GGA-PBEsol gives O9ReW2 (P-3m1) a volume of 13.4 Å³/atom. EAM (force field) gives L10 AgPd a bulk modulus of 145 GPa. LDA gives a sheet of alpha-PtO2 (P-3m1) (4 layers) a mean electron mass of 0.84 m_e. PET-OMat-S (machine-learned potential) predicts that a (001)-oriented BTa surface (Fm-3m) (d_slab = 13.8 Å) has a surface energy of 2.06 J/m2. Measurements on Co2MnSi (Fm-3m) find a volume of 11.09 Å³/atom (diffraction). GGA-PBEsol predicts that Heusler Co2MnSi (Fm-3m) has a volume of 10.7 Å³/atom. PET-OMat-S (machine-learned potential) predicts that Ge2Sn4S3Se3 (P2/m) has a volume of 24.7 Å³/atom. LAK gives the (11-20) surface of In4GaAs4Sb (R3m) (8.6 Å film) (remark: doubtful: it includes the strain energy of another functional's geometry) a surface energy of 0.55 J/m2. In the lab, O2Si (amorphous) shows an ionisation energy of 9.4 eV. GGA-PBE predicts that the (100) face of stishovite (O2Si) (d_slab = 8.5 Å) has an ionization energy of 8.64 eV. MACE-MPA-0 (machine-learned potential) predicts that a neutral Rb vacancy in RbMgBO3 (P63/mmc) (36-atom cell, from the pure elements) has a defect formation energy of 2.21 eV. GGA-PBEsol gives a substitutional Fe impurity at the Sn site (Fe_Sn) in cubic BaO3Sn (Pm-3m) (x_Fe = 14.3%) a lattice constant a of 4.109 Å, a mean distance from the doped site to its 6 nearest neighbours of 1.980 Å and a change in volume per atom of -1.902 %. r²SCAN gives a sheet of WMoSeS2Te (remark: doubtful: it includes the strain energy of another functional's geometry) an energy of mixing from WMoS3Te and WMoSe3Te as such sheets of 17.81 meV/atom. GGA-PBEsol gives LiNa5 (P-3m1) a resistivity times mean free path, ρλ (along c) of 14.71 10⁻¹⁶ Ω m² and an energy of mixing from Li and Na in the Im-3m structure of 24.60 meV/atom.